Computed values

## TiV2Ru in F-43m, neutral vanadium antisite on the ruthenium site, periodic cell with 32 atoms
HSE06 results
density of states within about 0.4 eV of the Fermi level: 0.944 states/eV per atom

## NiTi in P31m
r2SCAN results
density of states within about 0.4 eV of the Fermi level: 0.898 states/eV per atom
spin polarisation near the Fermi level: 24.70 %
largest spin moment on one atom: 0.413 μB

## K2NiBr5 in P4/mmm, chlorine dopant on a bromine site (5-fold site), 1/20 substitution
PBEsol results
density of states within about 0.4 eV of the Fermi level: 0.234 states/eV per atom
largest spin moment on one atom: 0.231 μB

## Sc5As3 in P63/mcm, neutral missing arsenic atom, 32-atom simulation cell, As-rich chemical potentials
r2SCAN+SOC results
defect formation energy: 4.59 eV

## tetragonal ZnV2O4
optB86b-vdW+SOC results
density of states within about 0.4 eV of the Fermi level: 0.601 states/eV per atom
largest spin moment on one atom: 1.536 μB
largest orbital moment on one atom, in size: 0.044 μB
experiment: ordered moment = 0.65 μB (for V, 1.8 K, neutron powder diffraction)

## YCu4Al2 in I4/mmm, (101) surface, 7.9 Å film
r2SCAN+SOC results
work function: 4.80 eV

## SrCuMnTe3(001) surface in P21/m, film thickness 9.0 Å
HSE06 results
remark: doubtful: it includes the strain energy of another functional's geometry
surface energy: 0.22 J/m²

## Ca4Sn2N in I41/amd, (001) surface, 14.3 Å film
LDA results
computed band gap: 0.00 eV

## Cd2Si2SbPAs2 in C2
PBEsol results
bulk modulus: 66 GPa

## tetragonal barium titanate in P4mm, yttrium dopant on a barium site, 1/8 substitution
r2SCAN results
substitution energy: -0.32 eV

## SrNi2Ga2 in I4/mmm, (100) surface, 12.4 Å film
r2SCAN+rVV10 results
work function: 3.77 eV

## IrCoPtAl(110) surface in P4mm, film thickness 7.8 Å
LDA results
net moment: 0.55 μB per atom